Calculated properties

crystal; space group; system; method; remark; result; experiment
NiTi3S6; R-3; -; r²SCAN; -; "a 5.883 Å; cell length c 16.93 Å"; a = 5.88, c = 16.98 Å (diffraction)
Pb8Te; -; (001) film, about 10 Å thick, with Sn for the outermost Pb; PBEsol; -; workfunction 4.2 eV; -
Mn2HfWO8; Cmmm; -; PET-OMat-S (machine-learned potential); not the ground state; bulk modulus B 139 GPa; -
In6PSb5; Pmm2; -; PBEsol; -; volume 33 Å³ per atom; -
Al2RuCo3Nb4; C2; -; r²SCAN; doubtful: the cell and its end members may not have kept one structure; ΔE_mix vs. Immm Nb2Co2Al and Immm Nb2Ru2Al -0.433 meV atom⁻¹; -
marcasite-type NiSe2; -; -; PBEsol; -; density of states within about 0.4 eV of the Fermi energy 0.638 states/eV per atom; -
LaB2C; R-3m; -; SOGGA; -; density of states within about 0.4 eV of the Fermi energy 0.299 states/eV per atom; -
Ti3Pt2NiGe3; Imm2; (010) surface, 12.3 Å film; HSE06; -; theoretical min. direct gap 0.302 eV; -